Simulation summary

| Compound | Symmetry | Functional | Result | expt. |
|---|---|---|---|---|
| Cs3Tl2NpF9 | P-3m1 | r2SCAN+U | magnetic moment per atom 0.2 μB/atom | - |
| Rb2Cu2MnCl6 | C2/m | r2SCAN+U+rVV10 | distance to the convex hull 42 meV/atom; mass per unit volume 3.41 g/cm^3 | - |
| La3PdGe3 | Imm2 | r²SCAN | elastic tensor component C44 13.0 GPa; elastic tensor component C55 27.4 GPa; elastic tensor component C66 46.3 GPa | - |
| ZnS | P3m1 | r2SCAN shifted to the HSE06 gap | long-wavelength index of refraction 2.28; ion-clamped dielectric constant 5.21; 589 nm refractive index 2.37; static electronic birefringence 0.002; double refraction for 589 nm light 0.002; reciprocal dispersive power 20 | ZnS (phase not stated): refractive index = 2.4 (at 532 nm); ZnS (sphalerite, F-43m): electronic permittivity = 5.2; ZnS (wurtzite, P63mc): size of the birefringence = 0.02 |
| gamma-SeO2 | - | r2SCAN+rVV10 | elastic tensor component C44 10.1 GPa; elastic tensor component C55 13.2 GPa; elastic tensor component C66 17.5 GPa | - |
| CaPt6B3 | Cm | r²SCAN | V/N 14 A^3/atom | - |
| C10H10N2O2 | P2_1/c | r2SCAN+rVV10 | density of states effective mass for electrons 11 m_0; 300 K effective density of conduction-band states NC 9.3e+20 cm⁻³; energy of the next conduction band above the lowest one 0.00 eV; mh* 32 m_0; effective hole mass for density of states calculations 22 m_0; valence-band effective DOS at 300 K 2.6e+21 cm⁻³ | - |
| BaSrCuS3 | Cmcm | r2SCAN+rVV10 | Ba 5d contribution to N(EF) in states per eV per Ba atom 0.090; Sr 4d contribution to N(EF) in states per eV per Sr atom 0.11; Cu 3d contribution to N(EF) in states per eV per Cu atom 1.02; S 3p contribution to N(EF) in states per eV per S atom 0.79 | - |
| C14H10Cu2N6O | Pc | r2SCAN+rVV10 | mean net atomic charge of Cu from Bader analysis 0.80 e; mean net atomic charge of C from Bader analysis 0.40 e; mean net atomic charge of O from Bader analysis -1.21 e; mean net atomic charge of N from Bader analysis -1.22 e; mean net atomic charge of H from Bader analysis 0.13 e | - |
| Na2UO4 | Cmmm | r²SCAN | V/N 16 A^3/atom | Na2UO4 (Pccn): volume = 14.49 Å³/atom (diffraction) |
| ZrTiAsP | P-6m2 | r²SCAN | Zr 4d contribution to N(EF) in states per eV per Zr atom 0.46; Ti 3d contribution to N(EF) in states per eV per Ti atom 0.74; As 4s contribution to N(EF) in states per eV per As atom 0.004; As 4p contribution to N(EF) in states per eV per As atom 0.042; P 3p contribution to N(EF) in states per eV per P atom 0.029 | - |
| InGeF3 | Cm | r2SCAN+rVV10 | valence-band hole effective mass at an angle of 6° to a 0.45 m_0; effective mass of holes at 6° to the ab-plane normal 1.2 m_0; hole effective mass along [010] 3.1 m_0 | - |